Measurements on KNb3O8 (Cmcm) find a band gap of 3.7 eV (powder). Within SCAN, potassium triniobate (KNb3O8) (Cmcm, orthorhombic) is found to have a theoretical band-gap energy of 3.12 eV.
Within HSE06, IrAs3 (Im-3) is found to have a theoretical band-gap energy of 0.76 eV.
In experiments on Zr3N4 (I-43d), the band gap is 1.6 eV (cubic (c-Zr3N4)). c-Zr3N4 (I-43d) (on the r2SCAN structure) was studied in DD-r2SCANH with spin-orbit coupling, where its theoretical band-gap energy equals 1.50 eV.
Experiment gives LiGaS2 (Pna21) a band gap of 4.15 eV (orthorhombic Pna21, single crystal, optical absorption). beta-NaFeO2-type lithium thiogallate (geometry optimized with r2SCAN) was studied in mBJ, where its theoretical band-gap energy equals 4.41 eV.
scheelite-type europium(II) tungstate was studied in r2SCANh, where its theoretical band-gap energy equals 1.21 eV.
Experiment gives BaFe2Se3 (Pnma) a band gap of 0.25 eV (single crystal, 300 K, optical conductivity onset from reflectivity). Within vdW-DF3-opt2, BaFe2Se3 (Pnma, orthorhombic) is found to have a theoretical band-gap energy of 0.00 eV.
When ZnO (P63mc) is measured, the band gap is 3.2 eV (wurtzite). zinc oxide (ZnO) was studied in HSEsol, where its theoretical band-gap energy equals 2.47 eV.
Within r2SCAN+rVV10, smithsonite (zinc carbonate) (R-3c, rhombohedral) is found to have a theoretical band-gap energy of 4.40 eV.
In the lab, CdGeP2 (I-42d) shows a band gap of 1.72 eV (chalcopyrite, 298 K, direct). chalcopyrite cadmium germanium phosphide (geometry optimized with r2SCAN) was studied in G0W0@PBE, where its theoretical band-gap energy equals 1.44 eV.
Experimentally, MnO (Fm-3m) has a band gap of 3.6 eV (298 K). rock-salt manganese(II) oxide (Fm-3m, cubic) was studied in PBE0, where its theoretical band-gap energy equals 3.65 eV.
Experimentally, Ag2WO4 (Fd-3m) has a band gap of 3.21 eV (powder, diffuse reflectance). Within mTASK, gamma-silver(I) tungstate (Fd-3m, cubic) (geometry optimized with r2SCAN) is found to have a theoretical band-gap energy of 3.50 eV.
In the lab, AgBr (Fm-3m) shows a band gap of 2.68 eV. rock-salt AgBr (Fm-3m) (on the r2SCAN structure) was studied in PBEsol with ACBN0's U's, where its theoretical band-gap energy equals 2.14 eV.